Calculated properties

At the r2SCAN+D3(BJ) level, rhombohedral Sc₂Te₂S in R3̄m, rhombohedral shows a V/N of 25.9 Å³/atom. According to optB88-vdW, TiNbBi in P4/nmm has a V/N of 20.4 Å³/atom. At the MACE-MPA-0 (machine-learned potential) level, tetragonal Cr₅Ta₃ in P4/mmm, tetragonal shows a V/N of 14.2 Å³/atom. At the DFT (r2SCAN) level, LiCoC4O4 in P-43m (at 4 GPa) shows a V/N of 15.7 Å³/atom. According to SevenNet-l3i5 (machine-learned potential), orthorhombic Pd₇Rh₂ in Fmmm, orthorhombic has a V/N of 15.1 Å³/atom. According to DFT (r2SCAN), Mo3Rh4Co in Cmm2 has a V/N of 14.0 Å³/atom. According to DFT (PBEsol), cubic RuCrNb₂ in Fm3̄m, cubic has a V/N of 14.9 Å³/atom. According to MACE-MPA-0 (machine-learned potential), monoclinic Ga₅InAl₂As₇Sb in Pm, monoclinic (-1% axial strain in the [001] direction) has a V/N of 24.9 Å³/atom. At the hybrid DFT (HSE06) level, rhombohedral CoOsZr₂ in R3̄m, rhombohedral (remark: not the ground state) shows a V/N of 17.3 Å³/atom. According to PET-OMat-S (machine-learned potential), orthorhombic Co₂Rh₃V₃ in Immm, orthorhombic (at 8 GPa) has a V/N of 12.4 Å³/atom. According to HISS, orthorhombic Nb₆HfC₂N₅ in Imm2, orthorhombic (at 16 GPa) has a V/N of 10.3 Å³/atom. According to SevenNet-0 (machine-learned potential), trigonal HfSc₂Ba₃O₉ in P3̄m1, trigonal (biaxially strained by +1% in the (0001) plane) has a V/N of 15.1 Å³/atom. At the AM05 level, tetragonal SnNb₇ in I4/mmm, tetragonal shows a V/N of 17.9 Å³/atom. According to MACE-MPA-0 (machine-learned potential), monoclinic ordered SnS₀.₂₅Se₀.₇₅ in C2/m, monoclinic has a V/N of 27.1 Å³/atom. According to DFT (PBEsol), orthorhombic ordered SnS₀.₂Te₀.₈ in Imm2, orthorhombic (at 8 GPa) has a V/N of 26.1 Å³/atom. According to r2SCAN+D4, triclinic Zn₃P₂O₈ in P1̄, triclinic (-1.5% axial strain in the [010] direction) has a V/N of 11.0 Å³/atom. Experiment gives unstrained Zn3P2O8 (C2/c) a volume of 12.80 Å³/atom (diffraction).